Calculated properties

crystal & symmetry & system & theory & calculated E$_{gap}$ [eV] & experiment \\
\hline
C11b MoGe$_{2}$ & - & - & PBE+rVV10L & 0.0 & MoGe2 (phase not stated): band gap = 0 eV (metallic, no gap) \\
ferroelectric LiTaO3 & R3c & (11-20) surface, 7.8 Å film & DFT (LDA) & 2.9 & bulk LiTaO3 (R3c): optical gap = 4.64 eV (single crystal, optical absorption) \\
rhombohedral Ge1 O3 Ti1 & R$\bar{3}$ & 2D sheet, 2 layers thick & GLLB-SC & 2.5 & - \\
3R-MoSe2 & R3m & - & GLLB-SC & 1.2 & MoSe2 (3-layer polytype, R3m): optical gap = 1.51 eV (nanostructure, 2 layers, photoluminescence) \\
S2 Sn1 & - & 2D sheet & DFT-r2SCAN & 2.0 & - \\
(100)-oriented orthorhombic Si3 Sn1 surface & Pmn2$_{1}$ & H-terminated 10.1 Å slab & BLYP & 1.2 & - \\
HfCoNiSi2 & I-4m2 & (100) surface, 5.6 Å film & DFT-r2SCAN & 0.0 & - \\
orthorhombic Na2 Se3 & Cmc2$_{1}$ & - & HSE03 & 1.1 & - \\